Computed values

crystal  symmetry  system  theory  remark  result  experimental value
Ti3MoAl2N2  P3m1  -  DFT-PBE  -  density of states within about 0.4 eV of the Fermi level 0.519 states/eV per atom  -
rock-salt RbF  Fm-3m  (001) surface, 14.4 Å film  DFT-PBEsol  -  surface energy 0.24 J/m2  -
MgIn2Sn  No. 65  -  PET-OMat-S (machine-learned potential)  doubtful: the cell and its end members may not have kept one structure  energy of mixing from In3Sn and Mg3Sn in the Cmmm structure -22.15 meV/atom  -
B1 potassium chloride  -  (001) surface, 6.2 Å thick layer  DFT-PBEsol  -  mean distance to the nearest neighbour 3.081 Å; distance between the film's outermost nuclei 3.133 Å; shortest distance between two atoms 3.081 Å  -
ScInGa2O6  P-3m1  Zn substituting for Ga, 1 in 6  HSE03  -  theoretical widest gap near the Fermi level 2.779 eV; theoretical gap between filled and empty levels 0.773 eV; net spin moment of the cell 1 μB; largest spin moment on one atom 0.313 μB  -
MgTa2O6  Amm2  -  DFT-PBEsol  -  mean electronic relative permittivity 2.923; long-wavelength refractive index (mean over directions) 1.710  MgTa2O6 (P42/mnm): refractive index 2.18 (along c, direct focusing in a polarizing microscope)
Co2RuNi2Si10  Imm2  -  MACE-MPA-0 (machine-learned potential)  -  elastic Debye temperature 426.1 K  -
IrCoNiCu  No. 25  (110) surface, 6.4 Å thick layer  DFT-PBE  -  work function 5.11 eV  -
GeSb2Se4  -  substitutional Bi impurity at the Sb site (site 2 of 2) in a sheet, 1 of 8 replaced  vdW-DF-cx  -  theoretical gap between filled and empty levels 0.063 eV  -
ScZr3Si4  Imm2  (100) surface, 7.6 Å film  DFT-PBE  -  density of states within about 0.2 eV of the Fermi level 0.681 states/eV per atom  -
TiW  No. 65  -  SevenNet-l3i5 (machine-learned potential)  -  formation energy -0.07 eV/atom  -
WSeTe  No. 164  -  PET-OMat-S+D3(BJ) (machine-learned potential)  -  formation energy -0.29 eV/atom  -
Ta6SnGe  No. 200  neutral Ta-site vacancy, 32 atoms per supercell  DFT-PBEsol  doubtful  density of states within about 0.4 eV of the Fermi level 0.850 states/eV per atom  -
Sr3As4  No. 43  (010) surface, 4.4 Å thick layer  rev-vdW-DF2  -  electron affinity 2.49 eV  -
SbAs  R3m  (11-20) surface, 6.1 Å film  DFT-PBE  -  ionization potential 4.61 eV  -
gallium(III) phosphide  No. 156  substitutional Ru impurity at the Ga site, 1 of 18 replaced  DFT (r2SCAN)  doubtful  net spin moment of the cell 0.250 μB; largest spin moment on one atom 0.100 μB  -
ScSbSe2Te  No. 160  sheet, 2 monolayers  PBE+D3(BJ)  doubtful  work function 6.07 eV  -
cadmium thioaluminate  No. 141  substitutional Bi impurity at the Cd site, 1 of 4 replaced  DFT (LDA)  -  lattice constant a 7.237 Å; lattice constant c 10.31 Å; mean distance from the doped site to its 4 nearest neighbours 2.616 Å; change in volume per atom 3.069 %  -
K4Se3S3  No. 1  -  PBE+D4  doubtful  hole mass (harmonic mean over directions) 1.895 m_e  -
TiIrSi2  No. 26  -  DFT-PBEsol  -  lattice constant a 3.821 Å; lattice constant b 4.641 Å; lattice constant c 6.275 Å; density 8.841 g/cm³; mean distance to the nearest neighbour 2.392 Å; shortest distance between two atoms 2.387 Å  -
Cu2InAlO4  No. 164  (10-10) surface, 13.3 Å thick layer  DFT (r2SCAN)  -  ionization potential 4.82 eV  -
ZrTi2N3  P-3m1  neutral Zr vacancy, 24-atom cell  DFT (LDA)  -  density of states within about 0.4 eV of the Fermi level 0.366 states/eV per atom  -
In2GaN3  No. 12  neutral Ga-site vacancy, in-plane biaxial strain of +2.25%, (10-10) orientation (pseudocubic {211}), 24-atom simulation cell, elemental phases as reference  DFT-PBEsol  doubtful: it includes the strain energy of another functional's geometry  formation energy 5.00 eV  -
Cs2CdF4  I4/mmm  (001) surface, 22.3 Å film  PW91  doubtful: it includes the strain energy of another functional's geometry  surface energy 0.11 J/m2  -
Hf3S4Se2  Cm  -  PBE+D3(BJ)  -  hole mass (harmonic mean over directions) 0.313 m_e  -
ZrTiH2  Pmmm  W substituting for Ti, 1 in 8  DFT (r2SCAN)  -  density of states within about 0.4 eV of the Fermi level 0.535 states/eV per atom  -
ZrTiGe2  No. 38  (010) surface, 5.8 Å thick layer  PET-OMAD-S (machine-learned potential)  -  surface energy 1.69 J/m2  -
lutetium niobate  No. 141  (110) surface, 7.6 Å thick layer  DFT-PBEsol  -  surface energy 0.83 J/m2  -
NbW  Cmmm  (010) surface, 11.2 Å film  DFT-PBEsol  -  density of states within about 0.2 eV of the Fermi level 0.809 states/eV per atom  -
RbYCdAs2  No. 36  (010) surface, 15.0 Å thick layer  PBE+rVV10L  -  ionization potential 3.51 eV  -
RuIrCu6Al8  No. 65  -  DFT-PBE  -  formation energy -0.36 eV/atom  -
Ba2CaF6  P-3m1  (11-20) surface, 4.2 Å film  WC  -  ionization potential 6.54 eV  -